First-principles data

| Formula | Symmetry | Theory | Average volume per atom [Å^3/atom] | expt. |
|---|---|---|---|---|
| MgLu2Ge2 | P4/mbm | DFT (r2SCAN) | 20.9 | - |
| bcc In | - | WC | 26.3 | In (I4/mmm): volume 26.02 Å³/atom (diffraction) |
| tetragonal GeHgMgP₄Pb | I4̄, #82 | DFT (r2SCAN) | 24.4 | - |
| rhombohedral ordered Ca₂NCl₀.₅I₀.₅ | R3̄m, #166 | DFT-PBEsol | 20.2 | - |
| triclinic Se₄SnZr | P1̄, #2 | r2SCAN+D3(BJ) | 26.4 | - |
| tetragonal Co₃FeTa₄V₄ | P422, #89 | MACE-MPA-0 (machine-learned potential) | 14.1 | - |
| orthorhombic SiU | Pnma, #62 | DFT-PBEsol | 18.4 | - |
| tetragonal Hf₅In₃ | P4/mmm, #123 | DFT (r2SCAN) | 21.8 | - |
| SrCo2Ga2 | I4/mmm | DFT-PBEsol | 17.3 | - |
| rhombohedral C₂Hf₃ | R3̄m, #166 | PET-OMAD-S (machine-learned potential) | 14.7 | - |
| trigonal Mg₂PbS₃ | P3̄m1, #164 | hybrid DFT (HSE06) | 20.4 | - |
| orthorhombic Au₂Rh₆Ti | Immm, #71 | PET-OMat-S (machine-learned potential) | 15.0 | - |
| In8Al2AsPSb8 | C222 | MS-B86bl | 32.8 | - |
| geikielite (MgTiO3) | R-3 | r2SCAN+D3(BJ) | 10.1 | volume 10.25 Å³/atom (diffraction) |
| Po2Bi2S | R-3m | PET-MAD-S 1.6+D3(BJ) (machine-learned potential) | 32.2 | - |
| orthorhombic CaPb₂Te₃ | Immm, #71 | DFT-PBEsol | 32.9 | - |
| monoclinic Ag₂NiPd₃V₆ | C2/m, #12 | DFT (r2SCAN) | 13.9 | - |
| monoclinic ordered CsRb₂Au₃Sb₀.₅As₁.₅ | Pm, #6 | AM05 | 31.8 | - |
| orthorhombic BaCoO₈Sr₃Ti | Amm2, #38 | DFT-PBEsol | 13.2 | - |
| Al3B2As5 | Imm2 | DFT (r2SCAN) | 18.9 | - |
| NiAg2Ir4 | Cm | MACE-MPA-0 (machine-learned potential) | 14.6 | - |
| BaAs | P-62m | DFT (r2SCAN) | 36.3 | - |
| cubic Br₆Rb₂Zr | Fm3̄m, #225 | hybrid DFT (HSE06) | 36.1 | - |
| monoclinic O₂Se₃TeZr₃ | Cm, #8 | rev-vdW-DF2 | 24.0 | - |